Calculated properties

Compound	Symmetry	Case	Theory	Remark	Result	experiment
ordered Mg0.5Cd0.25Hg0.25Te	I-4	-	PBEsol	doubtful	static ε_r 11.4	-
ordered Ta1.5Nb0.5W	P4/mmm	-	SevenNet-l3i5 (machine-learned potential)	-	C44 34.03 GPa; ν_VRH 0.414; longitudinal wave speed c_L in a polycrystal 4.057 km/s; shear sound speed (polycrystalline) 1.554 km/s; Debye temperature from elastic wave velocities 202.3 K	-
Sc2Ru4ZnGa	P4/mmm	-	r2SCAN+rVV10	-	DOS near E_F (about ±0.2 eV) 1.057 states/eV per atom	-
Cd3S2Se	P6_3mc	-	r2SCAN	-	lowest zone-centre optic mode frequency (negative when imaginary) 22.80 1/cm; orientation-averaged phonon thermal conductivity at 300 K 8.130 W/m-K; lattice thermal conductivity in the c direction at 300 K 6.638 W/m-K; isotopically pure lattice thermal conductivity κ_pure at 300 K, averaged over x, y and z 8.371 W/m-K	-
BAl2P2As	P3m1	-	LDA	-	m_e* 0.33 m0	-
BaTe (barium telluride)	Pm-3m	-1% (001) biaxial strain	PET-OMAD-S (machine-learned potential)	-	cell volume per atom 35.8 Å³/atom	unstrained BaTe (Fm-3m): volume = 42.62 Å³/atom (diffraction)
MgHfO3 (magnesium hafnium oxide)	Cmcm	-	PBEsol	-	formation energy per atom -3.06 eV atom⁻¹	-
Ti5Re3 intermetallic	P4/mmm	-	r2SCAN+SOC	-	cell volume per atom 15.7 Å³/atom	-